Computed values

When MgAg3In3 in R3m is calculated with r2SCAN, with independent particles, the thin-film extinction coefficient (k) at λ = 365 nm is 3.29 and the index of refraction of the film at 365 nm is 0.99. When chalcopyrite cadmium tin phosphide is calculated with perturbation theory (r2SCAN), the AMSET input high-frequency relative permittivity is 10.7. When Sc3SbO7 in Cmcm is calculated with HSE, the computed band gap E_g is 5.23 eV. We ran HSE on Mg3(BO3)2 in Pnnm and found that its formation energy is -2.76 eV per atom. We ran r2SCAN+U on Sr2CrO3Cl in P4/nmm (remark: with a line 90% as strong at 375 cm⁻¹) and found that its wavenumber of the most intense infrared absorption band is 515 1/cm. We ran r²SCAN on Lu6RhBi2(10-10) in P-62m and found that its electron work function is 3.33 eV. We ran Meep, on r2SCAN on WFeB in Pnma and found that its wire-grid polarizer extinction ratio at 365 nm is 35.9 dB and its transmittance of the wire-grid polariser at a wavelength of 365 nm is 65 %. We ran r2SCAN+U on lithium zinc silicate in Pmn2_1 and found that its high-frequency dielectric constant ε_∞ is 2.86, its lowest Γ-point optical vibrational wavenumber is 112 1/cm, its maximum phonon frequency ω_max at Γ (with NAC) is 993 1/cm and its mean infrared-active phonon frequency is 353 1/cm. When HoVO4 (I41/amd) is measured, the static permittivity is 13.3 (polycrystal, microwave dielectric measurement). We ran r²SCAN on HoVO4 in I41/a and found that its total (electronic + ionic) dielectric constant is 15.4. We ran r²SCAN on MnCo4Ga5 in P4/mmm and found that its calculated density is 8.79 g/cm^3, its energy relative to competing phases is 33 meV atom⁻¹, its cohesive energy E_c is 3.81 eV per atom and its electronic DOS g(E_F) is 0.36 per eV per atom. When Ca2Zn7Ga in Amm2 is calculated with r²SCAN, the bulk modulus K is 64 GPa. When Ti2Si in I4/mcm is calculated with GGA-PBEsol, the modulus of elasticity in shear is 105 GPa and the Young's modulus of elasticity is 256 GPa. We ran r²SCAN on ZrMnSi in Pnma and found that its modulus of elasticity in shear is 99 GPa and its Young's modulus of elasticity is 236 GPa. We ran r2SCAN+rVV10 on NbRh8 in I4/mmm and found that its average volume per atom is 14.0 A^3/atom. When Y3NbO7 in C222_1 is calculated with r²SCAN, the magnetic moment per atom is 0.00 μB/atom. When Na2Zr(OH)6 in P-3 is calculated with r2SCAN+rVV10 (remark: without LO-TO splitting), the highest Γ-point phonon frequency is 3665 1/cm.